DFT results

Within LDA (VWN), a 2D sheet of boron antimonide is found to have a calculated energy gap of 0.35 eV.

AlGa3P4 (space group #215) was studied in GW (G0W0@PBEsol), where its calculated energy gap equals 2.04 eV.

Experiment gives Na9Sn4 (Cmcm) a volume of 28.99 Å³/atom (diffraction). Within PET-OMat-S (machine-learned potential), Na9Sn4 (space group #63) is found to have a volume per atom of 28.9 Å³ per atom.

CdZnO2 (space group #1) was studied in DFT-PBEsol, where its volume per atom equals 13.9 Å³ per atom.

Measurements on InP (Fm-3m) find a bulk modulus of 130 GPa (6-coordinate, high-pressure phase). Within DFT (LDA), rocksalt indium phosphide is found to have a bulk modulus B0 of 91 GPa.

chalcopyrite AgInSe2 (space group I-42d) (+2% biaxial strain in the (001) plane, other dimensions held) was studied in PET-OMat-S (machine-learned potential), where its lowest ω_opt(Γ) (< 0 if imaginary) equals 33.32 cm-1.

MoPt (space group #123) (with the lattice vectors of CoPt) was studied in DFT-PBEsol (remark: without LO-TO splitting), where its top zone-centre optical mode equals 272 cm-1.

In the lab, unstrained BaTiO3 (Amm2) shows a highest zone-centre phonon of 532 cm⁻¹ (Raman scattering). Within rigid-ion Morse (force field), BaTiO3 (space group Amm2) (+2.4% biaxial strain in the (100) plane) (remark: doubtful; without LO-TO splitting) is found to have a top zone-centre optical mode of 646 cm-1.

InYAl2N4 (space group #111) (under biaxial strain of +1.5% in the (110) plane) was studied in HSE06@PBE, where its calculated minimum direct energy gap equals 2.754 eV.

Ag2PdAl (space group #156) (at a pressure of 2.5 GPa) was studied in LDA (VWN) (remark: doubtful), where its ⟨vF⟩ equals 8.700 10⁵ m/s.

2H-tungsten diselenide ((0001) in-plane biaxial strain of +3.6%, no out-of-plane cell relaxation) was studied in GFN1-xTB (tight binding), where its lowest ω_opt(Γ) (< 0 if imaginary) equals 17.68 cm-1.

Measurements on unstrained WO3 (P4/nmm) find a volume of 13.83 Å³/atom (diffraction). Within DFT (LDA), tungsten trioxide (space group #129) (under biaxial strain of -0.8% in the (001) plane) is found to have a volume per atom of 13.5 Å³ per atom.

Within SevenNet-0 (machine-learned potential), CuAlW2O8 (space group #3) is found to have a VRH shear modulus G of 44.51 GPa, a Young's modulus (Voigt–Reuss–Hill average) of 122.2 GPa, a ν_VRH of 0.372, a polycrystalline longitudinal elastic wave velocity vl of 5.424 km s⁻¹, a polycrystalline shear wave velocity of 2.446 km s⁻¹ and a ΘD (elastic) of 370.4 K.

In the lab, GeTe (R3m) shows a formation enthalpy of -7.8 kcal/mol, or -0.169 eV/atom (298 K). Within DFT-r2SCAN, cubic germanium telluride (remark: doubtful: it includes the strain energy of another functional's geometry) is found to have a heat of formation of 0.00 eV per atom.

Cr3Si-type Nb3Pt (at a pressure of 4 GPa) was studied in WC, where its electronic DOS in a window of about ±0.2 eV centered on the Fermi energy equals 1.182 states/eV per atom.

Within DFT-PBEsol, a 2D sheet of BiSbSe2Te is found to have a lowest ω_opt(Γ) (< 0 if imaginary) of 46.80 cm-1.

A sheet of WSSe was studied in r²SCAN+rVV10 (remark: doubtful), where its CBM depth below vacuum equals 4.15 eV.

AsGa2AlN4 (space group #111) was studied in DFT (LDA), where its electronic DOS in a window of about ±0.2 eV centered on the Fermi energy equals 0.155 states/eV per atom.

Ge3Si3N8 (space group #6) ((001) in-plane biaxial strain of +2.25%, no out-of-plane cell relaxation) was studied in DFT-PBEsol, where its calculated energy gap equals 2.75 eV.

A 2D sheet of In2TaNbP4Br4 was studied in DFT-PBE, where its unit cell dimension a equals 7.465 Å, its unit-cell parameter b equals 13.78 Å, its mean nearest-neighbor separation equals 2.545 Å and its thickness d from the bottommost to the topmost atom equals 3.177 Å.

Within PBEsol+D3, a 2D sheet of bismuth telluroiodide (biaxially strained in plane by -0.75%) (remark: doubtful) is found to have an ionization energy of 5.49 eV.

WMoS2Se2 (space group #6) (under biaxial strain of +3% in the (001) plane) was studied in vdW-DF-cx, where its mh* (harmonic average over directions) equals 0.624 m_e.

Experiment gives TiO2 (I41/amd) a = 3.784, c = 9.515 Å (anatase) and a density of 3.84 g/cm³ (anatase, theoretical density). Within DFT-PBE, anatase TiO2 (space group I41/amd) is found to have a unit cell dimension a of 3.806 Å, a cell parameter along the c axis of 9.704 Å, a density ρ of 3.773 g/cm^3, a mean nearest-neighbor separation of 1.949 Å and a smallest separation between any titanium atom and another atom of 1.949 Å.

A 2D sheet of HfTi2Se6 (ΔL/L0 = +2.4% along the in-plane direction orthogonal to a shortest lattice vector, other dimensions clamped) was studied in TPSS, where its work function equals 5.25 eV.